Co8PdMg3 (P-4m2) by EAM (force field) -> volume per atom 14.1 Å^3/atom
ordered Sn0.75Si0.25O2 (R-3), -1% (0001) biaxial strain by rigid-ion Morse (force field) -> volume per atom 10.1 Å^3/atom
MgAl (R-3m) by DFT-PBE -> volume per atom 19.9 Å^3/atom
ordered In0.5Ga0.5Te (P63mc) by PBE+D3(BJ) (remark: without LO-TO splitting) -> ω_max(Γ) 245 1/cm
BaSr2Zr3O9 (P-3m1), on the lattice of BaSr2Ti3O9 by DFT-r2SCAN -> computed energy band gap 4.12 eV
BiMn23Pr6 (Fm-3m) by DFT-PBE -> lattice parameter a 13.03 angstrom
VTaO5 (P21/m) by r²SCAN+rVV10 -> computed min. direct gap 2.035 eV
Cu3Au-type SnPt3 by PW91 -> DOS near E_F (about ±0.2 eV) 0.296 states/eV per atom, average Fermi velocity 2.991 10⁵ m/s
TaVS5 (I4mm), at 0.5 GPa by DFT-PBE -> DOS near E_F (about ±0.2 eV) 0.590 states/eV per atom
CdZnS2 (P-4m2), +1% biaxial strain in the (110) plane, other dimensions held by HSE06@PBE -> computed energy band gap 2.25 eV
PbSnSi6 (R3m) by PET-MAD-S 1.6 (machine-learned potential) -> volume per atom 24.0 Å^3/atom
VSn3S6Se2 (P2/m) by PBE+D3(BJ) -> enthalpy of formation -0.52 eV/atom
GaCuCl4 (Cmmm) by MS2 (remark: doubtful) -> hole conductivity effective mass (directional harmonic mean) 2.200 m0
ordered Al0.75Ga0.25As (P-43m), (111) in-plane biaxial strain of +4.5%, no out-of-plane cell relaxation by DFT-PBE -> hole conductivity effective mass (directional harmonic mean) 0.127 m0, energy difference ΔE with respect to the unstrained lattice 44.31 meV per atom, mean in-plane normal stress in the tension-positive convention 6.014 GPa
B2 CoFe by DFT (LDA) -> DOS near E_F (about ±0.2 eV) 0.835 states/eV per atom, spin polarization around the Fermi energy -68.46 %, max. atomic spin moment m_s 2.565 Bohr magnetons [measured: ordered moment = 2.9 μB (for Fe, ordered alloy, neutron diffraction and magnetometer)]
Zn2HgTe3 (P3m1) by DFT-PBEsol -> computed min. direct gap 0.215 eV
TiO2-II, -0.5% (001) biaxial strain by GLLB-SC -> computed energy band gap 4.77 eV [measured: TiO2 (Pbcn): band gap = 3.18 eV (powder, nanostructure, valence-loss EELS and UV-VIS diffuse reflectance)]
SnPbSeTe (P4/mmm), under an applied pressure of 4 GPa by DFT (LDA) -> volume per atom 27.2 Å^3/atom
NbNa2SbO6 (R-3), R-3 configuration, 0% heteroatomic pairs by DFT-PBE -> enthalpy of formation -2.10 eV/atom
Sc2YN3 (Immm) by DFT-HSE06 -> computed min. direct gap 1.621 eV
Ge5STe4 (Cm), +2.4% biaxial strain in the (001) plane, other dimensions held by GLLB-SC -> computed min. direct gap 1.119 eV
HfMg2SiO6 (R3) by DFT-PBEsol (remark: without LO-TO splitting) -> ω_max(Γ) 704 1/cm
rock-salt ZrC by DFT-PBE -> DOS near E_F (about ±0.2 eV) 0.153 states/eV per atom, average Fermi velocity 5.577 10⁵ m/s
CsF, freestanding sheet by DFT-PBEsol -> electron affinity 0.71 eV
Os2Hf (P63/mmc) by MACE-MPA-0 (machine-learned potential) -> volume per atom 16.8 Å^3/atom
Cd5PbS2Se4 (Cm), uniaxial [010] strain of -0.75% by DFT-r2SCAN -> m_e* 0.22 m0
AlSc2YN4 (Cmme) by PET-OMAD-S+D3(BJ) (machine-learned potential) -> Voigt–Reuss–Hill shear modulus 152.8 GPa, aggregate Young's modulus Y (VRH) 367.0 GPa, highest Γ-point phonon frequency of the simulation cell 735.2 1/cm, ΔE relative to the I4/mmm configuration 26.50 meV per atom
Al2Au2Th (P4/nmm), (110) in-plane biaxial strain of +1.5%, no out-of-plane cell relaxation by PET-OMat-S (machine-learned potential) -> energy difference ΔE with respect to the unstrained lattice 6.977 meV per atom, mean in-plane normal stress in the tension-positive convention 3.547 GPa
Al2Ag2Li (P4/nmm) by DFT-PBEsol -> D_calc 4.968 g cm⁻³, mean nearest-neighbor separation 2.647 angstrom, lattice parameter a 3.885 angstrom, c lattice constant 12.25 angstrom, Ag-site bond distance averaged over the first neighbor shell 2.732 angstrom
Sn2Si2CGe3 (R3m), under an applied pressure of 1 GPa by DFT-r2SCAN -> lattice parameter a 3.928 angstrom, c lattice constant 39.08 angstrom, D_calc 4.994 g cm⁻³, mean nearest-neighbor separation 2.361 angstrom, smallest first-neighbour distance of tin 2.196 angstrom, longest Sn bond length in the first coordination shell 2.581 angstrom
Sn2GeSiO8 (I-4) by MACE-MPA-0+D3(BJ) (machine-learned potential) -> min. optical phonon freq. at Γ (imag. as negative) 99.88 1/cm
ordered Si0.5Ge2.5N4 (R-3m) by GLLB-SC -> computed min. direct gap 3.911 eV